Simulation summary

| crystal | space group | experiment | functional | result |
|---|---|---|---|---|
| Au₄Sr₃Sb₂ | C2/m | - | r2SCAN+rVV10 | 44 component of the elastic stiffness tensor in Voigt notation 28.0 GPa; 55 component of the elastic stiffness tensor in Voigt notation 35.3 GPa; 66 component of the elastic stiffness tensor in Voigt notation 25.8 GPa; 15 component of the elastic stiffness tensor in Voigt notation -15.1 GPa; 25 component of the elastic stiffness tensor in Voigt notation -22.5 GPa; 35 component of the elastic stiffness tensor in Voigt notation -15.1 GPa |
| Pd₂IrMg₃Y₃ | P6̄2m | - | DFT (r2SCAN) | CIELAB lightness L* 79; a* 8; b* (CIELAB color) 11; colour coordinate C* (CIELAB) 13 |
| NiTi₆S₂ | P6̄2m | - | DFT (r2SCAN) | magnitude of the S quadrupole coupling constant 2.26 MHz; highest S NQR frequency 1.13 MHz |
| Eu₂SiO₄ | Pnma | Eu2SiO4 (P21/c): band gap 2.5 eV (295 K, optical absorption edge) | hybrid DFT (HSE06) | computed electronic band gap 2.19 eV |
| NaMgAl(SO4)3 | R3c | - | DFT (r2SCAN) | average volume per atom 12.2 Å³/atom |
| CuRu₆P₄ | P6̄m2 | - | DFT (r2SCAN) | Cu-site V_zz 1.78 ×10²¹ V/m²; EFG asymmetry parameter η at the Cu site 0.00; magnitude of the Cu quadrupole coupling constant 9.45 MHz; highest Cu NQR frequency 4.72 MHz |
| Au₂IrSc | P4/mmm | - | DFT (r2SCAN) | average Bader volume of Sc 9.6 Å³; average Bader volume of Ir 19.6 Å³; average Bader volume of Au 18.6 Å³ |
| PtY₂Te | R3̄m | - | r2SCAN+rVV10 | K_0 73 GPa |